First-principles data

As measured, NdCrO3 (orthorhombic perovskite, Pnma) has an ordered moment of 2.6 μB (for Cr, neutron diffraction). According to SCAN, NdCrO3 (Pm-3m) has a largest spin moment on one atom of 2.849 μB.
When unstrained NiLa2O4 (P42/ncm) is measured, the ordered moment is 1.7 μB (for Ni, roughly). At the r²SCAN level, NiLa2O4 (#69) (+2.25% shear strain between [001] and [110]) shows a largest spin moment on one atom of 1.498 μB, an energy relative to the unstrained cell of 1.554 meV/atom and a shear stress of 1.651 GPa.
According to PBEsol+U, NbRuBa2O6 (#123) (at 7.5 GPa) has a largest spin moment on one atom of 0.748 μB.
According to AM05, MnRb2Se2 (#72) has a largest spin moment on one atom of 4.398 μB.
According to DFT-LDA, a two-dimensional structure of CrSiTe3 has a largest spin moment on one atom of 3.530 μB.
According to r²SCAN, Ni3MnCo2O8 (#166) has a largest spin moment on one atom of 3.010 μB.
Experimentally, MnBr2 (trigonal, P-3m1) has an ordered moment of 5 μB (for Mn, 1.35 K). At the HSEsol level, MnBr2 (#12) shows a largest spin moment on one atom of 4.540 μB.
According to rSCAN, a two-dimensional structure of Ga2FeS4 (remark: not the ground state) has a largest spin moment on one atom of 3.399 μB.
According to PBE+U, CrRb3F6 (#225) has a largest spin moment on one atom of 2.910 μB.
At the r²SCAN level, Ni2Ga2O5 (P63/mmc) shows a largest spin moment on one atom of 1.630 μB.
According to DFT-LDA, CrW3NbN5 (#156) (-1.5% biaxial strain in the (0001) plane) (remark: doubtful) has a largest spin moment on one atom of 0.000 μB.
Experiment gives Ba2LaRuO6 (P-1) an ordered moment of 1.96 μB (powder, for Ru, neutron diffraction). According to DFT-LDA, Ba2LaRuO6 (P-1) has a largest spin moment on one atom of 1.867 μB.
At the HSEsol level, thiospinel V2CuS4 (at 1.5 GPa) shows a largest spin moment on one atom of 1.569 μB.
According to GGA-PBEsol, a two-dimensional structure of Ni2FeCl6 has a largest spin moment on one atom of 3.470 μB.
According to GGA-PBE, a sheet of CeTe3 (-2% biaxial strain in its plane) has a largest spin moment on one atom of 0.643 μB.
According to HSE, ReMoTe4 (#187) (at 3 GPa) has a largest spin moment on one atom of 0.931 μB.
At the GGA-PBEsol level, a two-dimensional structure of MnPS3 (remark: not the ground state) shows a largest spin moment on one atom of 4.137 μB.
At the PBE+U level, Ni2Sr3O5 (#71) (-1.2% biaxial strain in the (100) plane) shows a largest spin moment on one atom of 1.118 μB.
In experiments on Mn2SrAs2 (trigonal CaAl2Si2-type, P-3m1), the ordered moment is 3.6 μB (for Mn, neutron diffraction). At the GGA-PBEsol level, Mn2SrAs2 (#164) (spins alternating (11-20) planes) shows a largest spin moment on one atom of 3.580 μB and an energy relative to the ferromagnetic start of -149.0 meV per Mn atom.
According to PBE+U, Zn3Gd2Be3Sb3 (#189) has a largest spin moment on one atom of 6.920 μB.
According to PBE+U, Cr4Cd3O6F6 (#217) has a largest spin moment on one atom of 3.060 μB.
According to GGA-PBE, GaNi2Y6 (#71) has a largest spin moment on one atom of 0.000 μB.
According to GGA-PBEsol, Cr4ZnCoO8 (#216) has a largest spin moment on one atom of 2.850 μB.
At the r²SCAN level, V3YB4O12 (#155) shows a largest spin moment on one atom of 1.890 μB.
At the PBE+U level, Rb3K2Fe3O6 (I-42d) shows a largest spin moment on one atom of 4.120 μB.
At the r²SCAN level, VEuO4 (#141) shows a largest spin moment on one atom of 5.861 μB.
Measurements on WMnO4 (P2/c) find an ordered moment of 4.6 μB (for Mn, at a low temperature, by neutron powder diffraction, on a polycrystal). At the HSE level, hübnerite (WMnO4) (spins ferromagnetic) shows a largest spin moment on one atom of 4.511 μB.
At the GGA-PBE level, Al4Mn (#229) shows a largest spin moment on one atom of 1.020 μB.
Experiment gives WFeB (Pnma) an ordered moment of 0.8 μB (for Fe, 8 K, neutron powder diffraction). At the GGA-PBE level, WFeB (Pnma) shows a largest spin moment on one atom of 1.250 μB.
According to r²SCAN, a two-dimensional structure of CrOCl has a largest spin moment on one atom of 2.446 μB.
At the PBE+U level, Ga2Pt2Gd (#129) shows a largest spin moment on one atom of 6.920 μB.
At the PBE+U level, Al10Ga2Gd3 (#44) shows a largest spin moment on one atom of 6.950 μB.